Simulation summary

According to DFT (r2SCAN), ZrY₂Se₅ in Pnma, No. 62 has a volume per atom of 23 A^3/atom.

According to DFT (r2SCAN), InThPo in P4/nmm, No. 129 has a volume per atom of 31 A^3/atom.

According to r2SCAN+rVV10, Be₃BaKP₃ in P4/nmm, No. 129 has a volume per atom of 18 A^3/atom.

According to r2SCAN+rVV10, InTlO₂Cl₂ in P2/c, No. 13 has a volume per atom of 20 A^3/atom.

At the r2SCAN+rVV10 level, NiNaSi in P4/nmm, No. 129 shows a volume per atom of 17 A^3/atom.

At the DFT (r2SCAN) level, BaPd2Ga2 in P21/c shows a volume per atom of 23 A^3/atom.

According to r2SCAN+rVV10, Ca₂PCl in Fd3̄m, No. 227 has a volume per atom of 25 A^3/atom.

In the lab, BiO2 (P21/m) shows a volume of 23.80 Å³/atom (298 K, diffraction). At the DFT-PBE level, BiO2 in Fm-3m shows a volume per atom of 14 A^3/atom.

At the DFT (r2SCAN) level, LiI·H₂O in Imma, No. 74 shows a volume per atom of 16 A^3/atom.

At the DFT (LDA) level, Pd₂YSr in Pmmn, No. 59 shows a volume per atom of 23 A^3/atom.

At the DFT (r2SCAN) level, Sc₂Ba₃O₅Se in P4/mmm, No. 123 shows a volume per atom of 18 A^3/atom.

At the r2SCAN+rVV10 level, GdTeI in Pmmn, No. 59 shows a volume per atom of 39 A^3/atom.

Experimentally, PbBrF (P4/nmm) has a volume of 22.10 Å³/atom (diffraction). According to r2SCAN+rVV10, matlockite-type PbBrF has a volume per atom of 22 A^3/atom.

According to DFT (r2SCAN), Sr3Y5Pt8 in Pm-3m has a volume per atom of 22 A^3/atom.

At the r2SCAN+rVV10 level, Pb₃Br₇ in C2/m, No. 12 shows a volume per atom of 32 A^3/atom.

According to r2SCAN+rVV10, Hf₃Al₄S₁₂ in C2/m, No. 12 has a volume per atom of 23 A^3/atom.